{"formula": "CaF2-type cobalt disilicide", "case": "+0.8% biaxial strain parallel to (001)", "xc": "PET-MAD-S 1.6 (machine-learned potential)", "strain energy [meV per atom]": 0.542, "average in-plane stress (σxx + σyy)/2 (tensile > 0) [GPa]": 1.184}
{"formula": "VNbO4", "sg": "Cmmm", "case": "-1% [100] uniaxial strain", "xc": "DFT (PBEsol)", "atomic volume [A^3/atom]": 10.7}
{"formula": "Ni3Sb", "sg": "P63/mmc", "xc": "PET-OMAD-S (machine-learned potential)", "atomic volume [A^3/atom]": 12.4, "lab value": "Ni3Sb (Pmmn): volume 13.02 Å³/atom (diffraction)"}
{"formula": "BiGaN2", "sg": "R-3m", "xc": "DFT (PBE)", "ρ [g/cm3]": 9.539, "average nearest-neighbor distance ⟨dNN⟩ [Å]": 2.304, "unit-cell edge length a [Å]": 3.336, "unit cell dimension c [Å]": 16.62, "average nearest-neighbor distance at the 6-coordinate Bi site [Å]": 2.538}